ordered MoS$_{0.5}$SeTe$_{0.5}$ (space group #12), isolated sheet, 2-layer-thick film / HSEsol / E$_{vac}$ − E$_{CBM}$ 4.49 eV
SrPb$_2$F$_6$ (space group #71), (0 0 1) facet, 12.4-Å-thick slab / r2SCAN+rVV10+SOC / calculated band gap 4.19 eV
Ba$_3$In$_2$Ge$_4$ (space group #12), (1 1 0) facet, 8.4-Å-thick slab / LDA / electron work function 2.94 eV
tetragonal SrTiO3 (space group I4/mcm), W substituting for Ti, 1 in 8 / vdW-DF3-opt2 (remark: doubtful) / calculated widest band gap in the vicinity of the Fermi level 1.900 eV [measured: undoped SrTiO3 (perovskite, I4/mcm): band gap = 3.26 eV (single crystal, 3 K, optical absorption)]
Ca$_2$SiO$_4$ (C2S) (space group #15), (0 0 1) facet, 5.9-Å-thick slab / r2SCAN+rVV10 / calculated band gap 4.39 eV
Sr$_2$OsO$_6$ (space group #147), scandium atom occupying a strontium lattice site (Sc$_\text{Sr}$), 1 in every 6 substituted / PBEsol / total magnetic moment per cell 0.999 μ_B / maximum local spin moment 0.204 μ_B
Zr$_2$Zn$_3$ (space group #43), (1 0 0) facet, 9.3-Å-thick slab / PET-OMat-S (machine-learned potential) / specific surface energy 1.51 J m⁻²
V$_8$Ru (space group #139), (1 0 1) facet, 8.4-Å-thick slab / BLYP / electron work function 2.98 eV
Ba$_2$TiSnO$_6$ (space group #25), sulfur atom occupying an oxygen lattice site (S$_\text{O}$) (site 1 of 5), 1 in every 24 substituted / SevenNet-l3i5 (machine-learned potential) / substitutional energy 3.57 eV
RhPdIn2 (space group P4/mmm), neutral Pd-on-Rh antisite, 32-atom cell / HSEsol / electronic density of states near the Fermi level (within about 0.4 eV) 0.354 states/eV per atom
D019 Ti$_3$Sn (space group #194), (10$\bar{1}$0) facet, 5.1-Å-thick slab / PBEsol / electron work function 4.43 eV
CaBi (space group P4/mmm), (110) surface, 5.2 Å film / r2SCAN / electron work function 3.85 eV
ZrTi3Nb3, (001) film, about 15 Å thick (on the ordered crystal's own axes) / OFR2 / electron work function 3.30 eV
Pb4Sn2S2Te3Se (space group Amm2) / EV93 / reciprocal of the direction-averaged inverse hole effective mass 0.275 mₑ
Ag$_3$Cu$_7$ (space group #47) / PET-OMAD-S (machine-learned potential) / ΔH$_f$ 0.04 eV atom⁻¹
BSi$_2$P (space group #122), (1 1 0) facet, 12.3-Å-thick slab / r2SCAN / electron work function 4.87 eV
Sc$_2$RuIr, (110)-oriented film, around 9 Å in thickness / HSE06 / calculated band gap 0.00 eV
Mg$_2$SiO$_4$ (magnesium orthosilicate) (space group #36), gallium atom occupying a silicon lattice site (Ga$_\text{Si}$), 1 in every 6 substituted / r2SCAN / lattice constant a 2.777 Å / b-axis length 9.444 Å / unit-cell parameter c 9.443 Å / average bond length at the dopant site (6 nearest neighbors) 1.974 Å / change in average atomic volume 2.025 %
MnCo$_2$Ni$_4$Pt (space group #42) / MACE-MPA-0 (machine-learned potential) / mean atomic volume 12.0 Å3/atom
Ir2RhAl8 (space group Immm), (001) surface, 5.7 Å film / PBEsol / specific surface energy 1.86 J m⁻²
Pt$_2$B, (010)-oriented film, around 8 angstroms thick, outermost platinum swapped out for gold / PBEsol / electronic density of states near the Fermi level (within about 0.2 eV) 0.334 states/eV per atom
Cu$_6$MnWSe$_8$ (space group #115), neutral selenium vacancy (V$_\text{Se}$) (next to 3 Cu and 1 Mn), pure-element reservoirs, 32-atom supercell / vdW-DF2 (remark: doubtful: it includes the strain energy of another functional's geometry) / defect formation energy 1.91 eV
BiScTe$_3$ (space group #160), isolated sheet, 2-layer-thick film / LDA+SOC (remark: doubtful) / E$_{vac}$ − E$_{VBM}$ 5.27 eV
K$_5$CuBi$_2$ (space group #166) / PBEsol+D3(BJ) / mean atomic volume 33.7 Å3/atom